At the r2SCAN meta-GGA level, SnRuSc (P-62m, no. 189) shows a mean atomic volume of 18.6 Å³/atom.
At the the study of a defect in HSE06 (with r2SCAN's lattice and size correction) level, a Sb_W center in W4Sr7O19 (C2/m, no. 12) shows a HSE06 donor charge transition level below the conduction band minimum of 3.47 eV, a HSE06 defect acceptor level above the VBM of 0.94 eV and a HSE06 ionization energy of the deepest defect level, measured from the nearer band edge of 0.94 eV.
At the r2SCAN meta-GGA level, the (110) face of gallium monoxide (GaO) (Imm2, no. 44) shows an ionization potential of 5.82 eV.
According to DFT (PBEsol), Ag4Mg2Sr (I4/mmm, no. 139) has a total magnetic moment per atom of 0.00 Bohr magnetons per atom.
At the r2SCAN+rVV10 level, the (100) face of InBiS (C2/m, no. 12) shows an ionization potential of 4.90 eV.
According to r2SCAN meta-GGA, the (100) face of Pt2ThSi2 (P4/nmm, no. 129) has a work function of 4.09 eV.
At the r2SCAN meta-GGA level, Ti4FeS8 (C2/m, no. 12) shows a total magnetic moment per atom of 0.18 Bohr magnetons per atom.
According to r2SCAN meta-GGA, ZnAg3F6 (P21/c, no. 14) has a mean atomic volume of 13.6 Å³/atom.
According to r2SCAN+rVV10, CdHg2Te2Se (Cmc21, no. 36) has a total magnetic moment per atom of 0.00 Bohr magnetons per atom.
According to r2SCAN0, RuZr15Ca16O48 (P-1, no. 2) has a mean atomic volume of 12.6 Å³/atom.
According to r2SCAN meta-GGA, Fe10ScSi2 (C2/m, no. 12) has a mean atomic volume of 12.4 Å³/atom.
At the r2SCAN+U level, Ni3LiO4 (Pm-3m, no. 221) shows a modulus of elasticity in shear of 105 GPa and an E-modulus of 268 GPa.
At the DD-RSH-CAM, as a correction to r2SCAN level, the (010) face of BiCa2Na3O6 (Fddd, no. 70) shows a depth of the valence band maximum below the vacuum level from DD-RSH-CAM of 6.81 eV and an EA (DD-RSH-CAM) of 1.94 eV.
At the r2SCAN meta-GGA level, cobalt monoboride (CoB) (Cmcm, no. 63) (spin polarisation off) shows a mean atomic volume of 7.6 Å³/atom. Experiment gives CoB (Pnma) a volume of 7.86 Å³/atom (diffraction).
According to r2SCAN meta-GGA, the (110) face of AlCo2 (P4/mmm, no. 123) has a work function of 4.82 eV.
According to a search for surface states (r2SCAN), CrLa2O6 (C2/c, no. 15) (remark: may differ on a face or cut of like energy) has a calculated in-gap extent of unoccupied surface states below the bulk CBM of 0.14 eV, a calculated extent of occupied surface states into the band gap of 0.33 eV and a calculated combined extension of occupied and unoccupied surface states into the gap of 0.47 eV.
At the RPBE against the same mixture relaxed again level, CuAl2-type NiZr2 (compare: mixture) shows a ΔE_RPBE vs. competing-phase mixture of -13 meV per atom.
According to r2SCAN meta-GGA, interstitial H in Cu2ZrSn (P63/mmc) has an E_bind (single H interstitial) of -0.71 eV, a V(host + one H atom) − V(host) of 5.4 Å3 and a change in total magnetic moment of the cell on adding one H atom of 0.00 μB.
According to r2SCAN meta-GGA, the (110) face of magnesium pyrovanadate (Mg2V2O7) (C2/m, no. 12) has a r2SCAN molecular adsorption energy of H2 of -0.12 eV.
According to r2SCAN meta-GGA, ZnNi8Si2 (Immm, no. 71) has a bulk modulus B_0 of 204 GPa.
According to HSE06 hybrid DFT, Pr2CaTe4 (P2/m, no. 10) (remark: 4f levels left out) has a calculated band gap of 1.07 eV.
At the r2SCAN+U level, rutile-type chromium dioxide shows a maximum local moment m_max of 1.91 μB, a J_s of 0.82 T, an absolute value of the spin polarization at E_F of 100 % and a lowest energy among non-FM spin configurations, referenced to FM of 167.3 meV per magnetic atom. As measured, it has a saturation magnetisation of 0.62 T (293 K).
At the r2SCAN meta-GGA level, Au4PdMg (C2/m, no. 12) shows a formation energy per atom of -0.33 eV atom⁻¹.
At the r2SCAN meta-GGA level, the (101) face of Ni3Dy2Si5 (Ibam, no. 72) shows a r2SCAN molecular adsorption energy of CH4 of -0.24 eV.